DFT results

When monoclinic C30H32Cl2Cu2N6O2S2 (No. 12) is calculated with r²SCAN+rVV10, the elastic constant (C44) is 15.1 GPa, the elastic constant (C55) is 11.6 GPa, the elastic constant (C66) is 9.4 GPa, the elastic constant (C15) is -5.1 GPa, the elastic constant (C25) is -5.0 GPa and the elastic constant (C35) is -11.6 GPa.
When rhombohedral InHfSe2 (No. 160) is calculated with r²SCAN+rVV10, the quadrupole coupling size (Hf) is 571 MHz and the highest NQR line (Hf) is 122 MHz.
We ran DFT-r2SCAN on Nb2WB2 (P4/mbm) and found that its mean Bader charge (Nb) is 1.24 e, its mean Bader charge (W) is -0.03 e and its mean Bader charge (B) is -1.22 e.
When D022 TiAl3 (No. 139) is calculated with DFT-r2SCAN, the shear modulus is 97.5 GPa, the Young's modulus is 228 GPa, the Poisson ratio is 0.17, the density is 3.42 g/cm³, the hydrostatic bulk modulus is 116 GPa and the universal anisotropy index is 0.44. In experiments on it, the shear modulus is 93 GPa (tI8, polycrystal, average of single-crystal constants), the Young's modulus is 215.7 GPa (D0_22), the Poisson's ratio is 0.16 (single crystal), the density is 3.4 g/cm³ and the bulk modulus is 105.6 GPa (tI8, polycrystal, average of single-crystal constants).